DFT results

[HSE] In2ZnO4 (#74): calculated band-gap energy = 2.1 eV
[PBE0-1/3] CuInTe2 (Pmn21): calculated band-gap energy = 1.4 eV; vs measured: CuInTe2 (I-42d): band gap 1.0 eV
[WC] SnLi2I4 (#12): calculated band-gap energy = 2.1 eV
[HSE] Mo4Si2CN (#164), using the Ti4Si2CN cell parameters: calculated band-gap energy = 0.0 eV
[HSE] ordered Ba0.25Sr0.75O (#221), biaxially strained by +2% in the (001) plane: calculated band-gap energy = 3.8 eV
[HSE] antiperovskite SnSr3O (#221): calculated band-gap energy = 0.2 eV
[HSE] Cd4SSe2Te (#156): calculated band-gap energy = 0.9 eV
[r2SCAN+rVV10+SOC] SnCaKRbO4 (#10), biaxially strained by -1.5% in the (001) plane: calculated band-gap energy = 2.9 eV
[evGW0@PBEsol] PbCa2Br6 (#12), (001) in-plane biaxial strain of +2.4%, no out-of-plane cell relaxation: calculated band-gap energy = 5.1 eV
[HSE] ScRhS (F-43m): calculated band-gap energy = 0.4 eV
[HSE] SrAgSCl (P4/nmm), +2.4% uniaxial strain along [001]: calculated band-gap energy = 2.1 eV
[optB88-vdW] Hf3S3SeTe2 (P31m), +3.38% shear strain between [11-20] and [0001]: calculated band-gap energy = 0.2 eV
[HSE] HgAg2SiS4 (#121): calculated band-gap energy = 1.5 eV
[r2SCAN-L] Al2ZnCa (#166): calculated band-gap energy = 0.0 eV
[HSE] ZnAl2GeO6 (#146): calculated band-gap energy = 5.6 eV
[DFT-LDA] Sn2V2ZrHf (#63): calculated band-gap energy = 0.0 eV
[DD-RSH-CAM] ZnAl2Se4 (P-42m): calculated band-gap energy = 3.4 eV; vs measured: ZnAl2Se4 (I-4): band gap 3.52 eV (13 K, optical energy gap)
[HSE] TaZrVN3 (P3): calculated band-gap energy = 0.0 eV
[DFT-LDA] NiCo2W (#139): calculated band-gap energy = 0.0 eV
[SCAN0] Mg3HgS4 (P-43m): calculated band-gap energy = 3.8 eV
[HSE] Zn4MgS3Se2 (#160), using the CdZn4S3Se2 cell parameters: calculated band-gap energy = 2.6 eV
[DFT-LDA] TaRbN2 (#166): calculated band-gap energy = 0.9 eV; vs measured: TaRbN2 (Pbca): band gap 2.5 eV (powder, diffuse reflectance)
[rev-vdW-DF2] Sb2Se2Te (#166), 1.5 GPa (remark: doubtful: the gap is so narrow that the bands may be crossed or inverted): calculated band-gap energy = 0.1 eV
[DFT-LDA] Mo4CoNb (#35), biaxially strained by +1.6% in the (001) plane: calculated band-gap energy = 0.0 eV